First-principles data

Crystal	Symmetry	System	experiment	Method	Remark	B0 [GPa]
trigonal HfZrTiS6	P3m1	-	-	MACE-MPA-0 (machine-learned potential)	-	94
tetragonal MnCuZnAl	P4mm	-	-	PET-OMat-S (machine-learned potential)	-	117
trigonal InGaSb2	P3m1	-	-	PET-OMAD-S+D3(BJ) (machine-learned potential)	-	49
rhombohedral SrAl2SnO6	R3	-	-	MACE-MPA-0 (machine-learned potential)	-	153
rhombohedral Ti2Ni2GaP	R3m	-	-	r2SCAN	-	161
tetragonal Ba2MnCrO6	P4/mmm	-	-	MACE-MPA-0 (machine-learned potential)	not the ground state	108
cubic Ca3NAs	Pm-3m	-	-	LDA	-	72
NbRuCuAl	Pmmm	-	-	MACE-MPA-0 (machine-learned potential)	doubtful: it relaxed to a cell whose proportions differ from the given one's by over 8%	184
low quartz (silicon dioxide)	-	-	bulk modulus = 38 GPa (trigonal, polycrystal, 293 K)	MACE-MPA-0 (machine-learned potential)	-	35
tetragonal YIn2GaN4	I4/mmm	-	-	PET-OMAD-S (machine-learned potential)	-	173
tetragonal InAlAs2	P4/mmm	-	-	LDA	-	81
InP	P63mc	on the lattice of InAs	unstrained InP (F-43m): bulk modulus = 71 GPa (from measured elastic constants)	PET-MAD-S 1.6 (machine-learned potential)	-	44
B2 ScAg	Pm-3m	-	-	PET-MAD-S 1.6 (machine-learned potential)	-	78
tetragonal TiMoCo6	P4/mmm	-	-	SevenNet-0 (machine-learned potential)	-	193
hexagonal InGaSe2	P63mc	-	-	PET-OMat-S+D3(BJ) (machine-learned potential)	-	30
trigonal GaB2As3	P3m1	-	-	r2SCAN	-	106